First-principles data

Ni2In-type Rb2S (P63/mmc)
functional: r2SCAN+rVV10
bulk modulus B: 22 GPa

Sc$_2$SnS (R$\bar{3}$m)
functional: GGA-PBE
bulk modulus B: 79 GPa

CsRb$_2$Au$_3$Bi$_2$ (R3m)
functional: r2SCAN+rVV10
bulk modulus B: 19 GPa

TlTaNiS$_3$ (Cmcm)
functional: r2SCAN+rVV10
bulk modulus B: 61 GPa

SrPt$_2$Zn$_2$ (I4/mmm), nonmagnetic calculation
functional: r²SCAN
bulk modulus B: 100 GPa

LuCo2Ge2 (I4/mmm)
functional: r²SCAN
bulk modulus B: 148 GPa

Hf2FeCo3Si4 (P-4m2)
functional: r²SCAN
bulk modulus B: 205 GPa

CsV$_2$O$_5$ (Pmmn)
functional: r²SCAN
bulk modulus B: 44 GPa

V$_2$RuOs (Fm$\bar{3}$m)
functional: r²SCAN
bulk modulus B: 273 GPa

CoNi$_4$Zn$_2$Al$_3$ (P4/mmm), nonmagnetic calculation
functional: r²SCAN
bulk modulus B: 177 GPa

B20 CrSi
functional: GGA-PBE
bulk modulus B: 194 GPa

AuIn$_2$AsTe$_2$ (C222)
functional: r2SCAN+rVV10
bulk modulus B: 29 GPa

Ni9Al2O12 (C2/m)
functional: r2SCAN+U
bulk modulus B: 198 GPa

V$_7$O$_3$ (C2/m)
functional: r²SCAN
bulk modulus B: 165 GPa

K$_2$Tl$_8$Se$_5$ (C2)
functional: r2SCAN+rVV10
bulk modulus B: 20 GPa

V$_2$BeP (Amm2), nonmagnetic calculation
functional: r²SCAN
bulk modulus B: 198 GPa

NaMoO3 (Pm-3m)
functional: GGA-PBE
bulk modulus B: 195 GPa

B2 ScZn (Pm$\bar{3}$m)
functional: r²SCAN
bulk modulus B: 83 GPa

HfAuAl (F$\bar{4}$3m)
functional: r²SCAN
bulk modulus B: 135 GPa

hexagonal Sc$_3$In (P6$_3$/mmc)
functional: r²SCAN
bulk modulus B: 68 GPa

rhombohedral As$_2$Te$_3$
functional: r2SCAN+rVV10
bulk modulus B: 34 GPa
experiment: bulk modulus 37 GPa (295 K, synchrotron powder XRD in a diamond anvil cell)

K$_9$Mg$_8$Sb$_7$O$_{30}$ (Cm)
functional: r2SCAN+rVV10
bulk modulus B: 77 GPa

Er$_3$Ir$_{11}$B$_4$ (Cmmm)
functional: GGA-PBE
bulk modulus B: 240 GPa

Cu3MgBr5 (P1)
functional: r2SCAN+rVV10
bulk modulus B: 30 GPa